Pb2SBr2 (R-3m)
functional: HISS
calculated E$_{gap}$: 2.30 eV

Cs2ZnF4 (I4/mmm)
functional: HSEsol+SOC
calculated E$_{gap}$: 6.90 eV

Ba1 Ca1 Cu1 (P4/nmm), with the lattice vectors of BaCaZn
functional: r2SCAN+SOC
calculated E$_{gap}$: 0.00 eV

Al1 Sc6 Sn1 (P4/mmm)
functional: DFT-LDA
calculated E$_{gap}$: 0.00 eV

Ag2 Ge1 Hg1 S3 Te1 (Cm), (001) biaxial strain, ε = +1.5%
functional: evGW0@r2SCAN
remark: doubtful
calculated E$_{gap}$: 0.64 eV

Ca1 Ir2 Zr2 (Fmmm)
functional: MS1
calculated E$_{gap}$: 0.00 eV

cubic BAs (F$\bar{4}$3m), +1% uniaxial deformation along [001]
functional: evGW0@r2SCAN
calculated E$_{gap}$: 1.93 eV
expt.: unstrained BAs (cubic (zinc blende), F-43m): band gap 1.82 eV (single crystal, 300 K, UV-visible absorption)

zinc blende GaN
functional: HSE
calculated E$_{gap}$: 3.06 eV
expt.: band gap 3.3 eV (zincblende, 0 K, direct)